| Formula | Symmetry | Case | Theory | Remark | Volume [Å³ per atom] | observed |
|---|---|---|---|---|---|---|
| CuSeS | Pca21 | under biaxial strain of +3% in the (001) plane | WC | - | 18 | - |
| EuFe2As2 | I4/mmm | - | PBE | - | 17 | volume 18.50 Å³/atom (diffraction) |
| NaBBr4 | Cmcm | - | PET-OMAD-S+D3(BJ) (machine-learned potential) | - | 26 | - |
| B3Al2Sb5 | I-4m2 | - | CHGNet 0.3.0 (machine-learned potential) | doubtful: it relaxed to a cell whose proportions differ from the given one's by over 8% | 22 | - |
| SnBeS2 | Cm | - | PBE+D3(BJ) | - | 20 | - |
| HfZrW2P4 | Pmm2 | - | CHGNet 0.3.0 (machine-learned potential) | - | 16 | - |
| Be2SeS | P-4m2 | - | PBE | - | 16 | - |
| wurtzite InP | - | +1.6% [1-100] uniaxial strain | Vashishta (force field) | - | 26 | unstrained InP (F-43m): volume 25.27 Å³/atom (diffraction) |
| GeSiO4 | I-4 | -1% [001] uniaxial strain | PET-OMat-S (machine-learned potential) | - | 16 | - |
| GeBi2Se2Te2 | I-4m2 | - | PBEsol | - | 30 | - |
| hcp Ag | P63/mmc | -1.2% biaxial strain in the (0001) plane | EAM (force field) | - | 17 | unstrained Ag (P63/mmc): volume 17.81 Å³/atom (diffraction) |
| Ba2ZrTiO6 | P4/mmm | under biaxial strain of +2% in the (001) plane | SevenNet-0 (machine-learned potential) | - | 15 | - |
| Li3AgH4 | R-3m | - | PBEsol | - | 9 | - |
| ZnHfF6 | Fm-3m | - | PBE | - | 17 | - |
| In2GaAlO6 | R3 | at 5 GPa | r2SCAN | - | 10 | - |
| SrCa3F8 | Pm-3m | +2% [111] uniaxial strain | PBEsol | - | 14 | - |
| Cd3BN3 | P4/mmm | +2% [100] uniaxial strain | PBEsol | - | 13 | - |
| L10 FePt | P4/mmm | - | LDA | - | 13 | volume 13.80 Å³/atom (diffraction) |
| HfMoS5 | Pmn21 | - | PBEsol | - | 25 | - |
| Pt2CuAl5 | Pm | under biaxial strain of +3% in the (010) plane | r2SCAN | - | 15 | - |
| AuCu3-type YIn3 | Pm-3m | - | PBEsol | - | 24 | volume 24.33 Å³/atom (diffraction) |
| WMoS2Se2 | P-6m2 | - | r2SCAN+D3(BJ)-ATM | - | 19 | - |
| TaMoS4 | P-6m2 | under biaxial strain of +1% in the (0001) plane | r2SCAN+D3(BJ)-ATM | - | 19 | - |
| InGaS2 | P-6m2 | - | LDA | - | 23 | - |
| SbAl3P3As | Pmm2 | - | PBE | - | 24 | - |
| IrNi3Sn4 | R3m | - | LDA | - | 16 | - |
| rock-salt YAs | Fm-3m | - | CHGNet 0.3.0 (machine-learned potential) | - | 25 | volume 24.21 Å³/atom (diffraction) |
| MgZn7O8 | R3m | - | PBEsol+D3 | - | 12 | - |
| Ca3Ag3P2As | P-6 | -3% [1-100] uniaxial strain | PBEsol | - | 19 | - |
| RuAl | R-3m | - | MS2 | - | 14 | RuAl (Pm-3m): volume 13.39 Å³/atom (diffraction) |
| Sn3Si2GeO12 | P2 | at 5 GPa | r2SCAN | - | 12 | - |
| SnGe | P63mc | at 6 GPa | LDA | - | 25 | - |